At the HSE06 hybrid DFT level, Nb2LaSrO3N3 in Pm, no. 6 shows a computed min. direct gap of 2.69 eV, a computed E_g (with SOC) of 2.61 eV, a volumetric mass density of 6.29 g/cm3 and a decomposition energy ΔE_d (compound minus competing phases) of 19 meV/atom.
According to HSE06 hybrid DFT, AlGa2O4 in R3m, no. 160 has a computed min. direct gap of 3.11 eV.
According to r2SCAN+rVV10, copper aluminum ditelluride in R3m, no. 160 has a computed min. direct gap of 0.60 eV. In the lab, CuAlTe2 (I-42d) shows a band gap of 2.06 eV.
At the HSE06 hybrid DFT level, CuLiO2 in P21/c, no. 14 shows a computed min. direct gap of 2.80 eV, a volumetric mass density of 4.66 g/cm3 and a decomposition energy ΔE_d (compound minus competing phases) of 48 meV/atom.
At the HSE06 hybrid DFT level, In2Ag2SeS3 in C2, no. 5 shows a computed min. direct gap of 1.35 eV.
According to r2SCAN meta-GGA, Re2KCs3N6 in Aem2, no. 39 has a computed min. direct gap of 1.75 eV.
According to HSE06 hybrid DFT, Pb6Lu2O9 in Cccm has a computed min. direct gap of 2.77 eV and a computed E_g (with SOC) of 2.65 eV.
At the HSE06 hybrid DFT level, Zn2SiS2 in Imm2, no. 44 shows a computed min. direct gap of 2.51 eV, a volumetric mass density of 3.68 g/cm3 and a decomposition energy ΔE_d (compound minus competing phases) of 129 meV/atom.
At the HSE06 hybrid DFT level, Y3O2NS in P63/mmc, no. 194 shows a computed min. direct gap of 3.27 eV, a volumetric mass density of 4.89 g/cm3 and a decomposition energy ΔE_d (compound minus competing phases) of 102 meV/atom.
At the HSE06 hybrid DFT level, Ga2Se5 in I4/m shows a computed min. direct gap of 2.30 eV and a computed E_g (with SOC) of 2.17 eV.
According to HSE06 hybrid DFT, silicon monosulfide in Cmc21, no. 36 has a computed min. direct gap of 0.90 eV.
According to HSE06 hybrid DFT, ZrScLaBaO6 in Pc, no. 7 has a computed min. direct gap of 5.07 eV and a computed E_g (with SOC) of 5.06 eV.
According to HSE06 hybrid DFT, NaNbTe2 in P63/mmc has a computed min. direct gap of 1.14 eV.
At the HSE06 hybrid DFT level, alpha-PbO2-type GeO2 in Pbcn shows a computed min. direct gap of 3.98 eV. In experiments on GeO2 (rutile, P42/mnm), the band gap is 4.68 eV (10 K, optical absorption).
At the HSE06 hybrid DFT level, VCrMgF6 in Pmn21, no. 31 shows a computed min. direct gap of 3.42 eV.
At the HSE06 hybrid DFT level, Si3H4 in I-42d shows a computed min. direct gap of 4.39 eV.
At the HSE06 hybrid DFT level, Zn3Tl2Te4 in Ibam, no. 72 shows a computed min. direct gap of 0.99 eV.
At the HSE06 hybrid DFT level, Mo2WSnO8 in C2/m, no. 12 shows a computed min. direct gap of 2.13 eV.
At the HSE06 hybrid DFT level, chalcopyrite copper aluminum disulfide in I-42d, no. 122 shows a computed min. direct gap of 3.15 eV, a volumetric mass density of 3.44 g/cm3 and a decomposition energy ΔE_d (compound minus competing phases) of -89 meV/atom. In experiments on it, the band gap is 3.49 eV (chalcopyrite, direct) and the density is 3.47 g/cm³ (chalcopyrite).
At the r2SCAN meta-GGA level, Zn3NF3 in Pm-3m shows a computed min. direct gap of 3.53 eV.
According to HSE06 hybrid DFT, Be4MgSe5 in I-4, no. 82 has a computed min. direct gap of 4.07 eV and a computed E_g (with SOC) of 3.48 eV.
According to HSE06 hybrid DFT, SnAgCu2P7 in P-1, no. 2 has a computed min. direct gap of 1.09 eV, a volumetric mass density of 4.63 g/cm3 and a decomposition energy ΔE_d (compound minus competing phases) of 17 meV/atom.
At the HSE06 hybrid DFT level, ZrRhAs in F-43m shows a computed min. direct gap of 1.99 eV.
According to HSE06 hybrid DFT, WBe4O7 in F-43m, no. 216 has a computed min. direct gap of 4.15 eV and a computed E_g (with SOC) of 4.01 eV.